Simulation summary

As measured, BiSbTeSe2 (alloy, R-3m) has an electronic permittivity of 35 (in the basal plane, infrared reflectance and interference fringes). r2SCAN+rVV10 with independent particles and G0W0's gap gives BiSbTeSe2 (R3m) (on the r2SCAN+rVV10 structure) an electronic permittivity of 22.2. DFT-LDA predicts that CsOH (Cmc2_1) has a volume of 16 Å³/atom. As measured, ZrCo (Pm-3m) has a volume of 16.29 Å³/atom (diffraction). RPBE predicts that B2 ZrCo (Pm-3m) has a volume of 17 Å³/atom. DFT (PBEsol) predicts that wurtzite-stannite Cu2CdGeS4 (Pmn21) has a formation energy of -0.4 eV/atom. MS2 predicts that NaLiHSiB3O8 (P2_1/c) has a bulk modulus of 58 GPa. Experiment gives BiTeI (P3m1) a highest zone-centre phonon of 150 cm⁻¹ (trigonal layered ambient-pressure phase, single crystal, polarised Raman spectroscopy). AM05 gives BiTeI (P3m1) (remark: it relaxed far from the starting structure; without LO-TO splitting) a highest zone-center phonon of 151 cm-1. When MnPt (P4/mmm) is measured, the ordered moment is 4.3 μB (for Mn, neutron diffraction). revPBE+D3 predicts that MnPt (P4/mmm) has a spin moment of Mn of 3.62 μB. In the lab, TaB2 (P6/mmm) shows a = 3.074, c = 3.29 Å (AlB2 type). vdW-DF-cx gives AlB2-type TaB2 a lattice constant a of 3.095 Å and a lattice constant c of 3.301 Å. r2SCAN meta-GGA gives orthorhombic Ag2SO4 a cohesive energy of 3.83 eV per atom. Measurements on CsF (Fm-3m) find a bulk modulus of 25 GPa. r2SCANh predicts that rock-salt CsF has a bulk modulus of 26 GPa. HSE06 hybrid DFT gives ThCr2Si2-type LaPd2As2 a volume of 19 Å³/atom. As measured, CaWO4 (I41/a) has a highest zone-centre phonon of 912 cm⁻¹ (scheelite, quoted from earlier observation). optB88-vdW predicts that scheelite-type CaWO4 (remark: without LO-TO splitting) has a highest zone-center phonon of 896 cm-1.